Calculated properties

In the lab, LiZnN (F-43m) shows a band gap of 1.91 eV (at an unstated temperature). HISS predicts that LiZnN [F-43m] (on the r2SCAN structure) has a computed band gap of 2.7 eV. vdW-DF3-opt2 gives half-Heusler IrMnSn a spin moment of Mn of 3.43 μB. HSE06 predicts that tetragonal PbTiO3 [P4mm] (on the r2SCAN structure) has a computed least direct gap of 3.98 eV. Measurements on MnO4S (Cmcm) find a = 5.267, b = 8.046, c = 6.848 Å (diffraction, on the paper's own axes). r²SCAN predicts that α-MnO4S has a lattice constant a of 5.289 Å, a lattice constant b of 8.065 Å and a lattice constant c of 6.779 Å. vdW-DF3-opt2 gives higher manganese silicide Mn15Si26 a net magnetic moment of 0.0 μB/atom. As measured, CeCu2Si2 (I4/mmm) has a bulk modulus of 125 GPa. PBEsol, Reuss's bound at 300 K, on the crystal relaxed again in that gives CeCu2Si2 [I4/mmm] a bulk modulus of 121 GPa. Experiment gives N4Zr3 (I-43d) a volume of 10.94 Å³/atom (diffraction). revPBE gives cubic N4Zr3 a volume of 11 Å³/atom. HSEsol predicts that pyrite-type RhSe2 [Pa-3] has a spin moment of Rh of 0.00 μB. r²SCAN predicts that B19 PdTi [Pmma] has a formation energy of -0.6 eV/atom. r²SCANh predicts that CrK2O4 [Pnma] has a highest phonon at Γ with LO-TO splitting of 1012 cm⁻¹. Experimentally, Cs2SnBr6 (Fm-3m) has a = 10.77 Å (K2PtCl6 type). rVV10 predicts that vacancy-ordered double perovskite Cs2SnBr6 [Fm-3m] has a lattice constant a of 10.825 Å. As measured, Fe3Si (Fm-3m) has a = 5.65 Å (D0_3, powder XRD). HSEsol gives gupeiite (Fe3Si) a lattice constant a of 5.679 Å. r²SCAN gives NiS5Ta2 [Cmcm] a volume of 21 Å³/atom. Experimentally, IrNb (P4/mmm) has a Young's modulus of 268 GPa (L1_0). MS2 gives L10 IrNb an isotropic shear modulus of 116 GPa, an isotropic Young's modulus of 307 GPa, an isotropic Poisson's ratio of 0.320, an elastic constant C11 of 475 GPa, an elastic constant C12 of 149 GPa and an elastic constant C13 of 209 GPa. When O6SrTa2 (Pnma) is measured, the band gap is 4.4 eV (orthorhombic). QSGW predicts that alpha-O6SrTa2 (using the r²SCAN-relaxed structure) has a computed least direct gap of 6.49 eV. Measurements on MoO3 (orthorhombic alpha-MoO3, Pnma) find a smallest direct gap of 3.2 eV (nanostructure, diffuse reflectance spectroscopy). PBE0 predicts that alpha-MoO3 [Pnma] (remark: it relaxed far from the starting structure) has a computed least direct gap of 5.24 eV. HSE06 predicts that Rb5Li6B11O22 [C2] has a lattice constant a of 11.722 Å, a lattice constant b of 7.106 Å, a lattice constant c of 13.898 Å and a cell angle β of 107.77 degrees. r²SCAN+rVV10 predicts that alpha-BiNbO4 has a cohesive energy of 5.81 eV per atom. Experiment gives LaSb (Fm-3m) a volume of 34.17 Å³/atom (diffraction). r²SCAN predicts that rock salt LaSb [Fm-3m] has a volume of 35 Å³/atom. r²SCAN+D3 gives t-Na3PS4 a formation energy of -1.1 eV/atom. HSEsol predicts that B1 CsF has a computed least direct gap of 7.39 eV. Experimentally, ITl (Pm-3m) has a volume of 36.99 Å³/atom (diffraction). vdW-DF2 gives cubic ITl a volume of 43 Å³/atom. Measurements on H9K2Re (P-62m) find a = 9.599, c = 5.549 Å (diffraction). optB88-vdW gives H9K2Re [P-62m] a lattice constant a of 9.444 Å and a lattice constant c of 5.481 Å. BLYP gives N8Si5Sr2 [Pmn21] a volume of 13 Å³/atom. In experiments on Eu (bcc, Im-3m), the cohesive energy is 42 kcal/mol (heat of sublimation). r²SCAN predicts that Eu [Im-3m] has a cohesive energy of 2.24 eV per atom. r²SCAN0 predicts that CsSbSe2 [P21/c] has a computed band gap of 2.9 eV. revPBE+D3 gives marokite (CaMn2O4) a computed least direct gap of 1.55 eV. Experiment gives Cs2Ge3Te8Zn (P212121) a band gap of 1.07 eV (orthorhombic). G₀W₀@r²SCAN, plus r²SCAN's shift by spin-orbit coupling gives Cs2Ge3Te8Zn [P212121] (geometry optimized at the r²SCAN+rVV10 level) a computed band gap of 1.3 eV. In experiments on ClTl (Pm-3m), the C44 is 7.69 GPa (cubic, single crystal, 298 K). BLYP predicts that B2 ClTl has an elastic constant C33 of 35.6 GPa, an elastic constant C44 of 1.6 GPa and an elastic constant C66 of 1.6 GPa. Experiment gives UAl3 (Pm-3m) a formation enthalpy of -0.273 eV/atom. MACE-MPA-0 (a learned potential that was trained on PBE), at its own relaxed structure and not DFT's predicts that UAl3 [Pm-3m] has a formation energy of -0.1 eV/atom. Experimentally, YbPO4 (I41/amd) has a = 6.816, c = 5.966 Å (tetragonal). r²SCAN0 gives YbPO4 [I41/amd] a lattice constant a of 6.801 Å and a lattice constant c of 5.945 Å. QSGW with the vertex predicts that CdSb [Pbca] (geometry optimized at the r²SCAN+rVV10 level) has a computed least direct gap of 0.71 eV.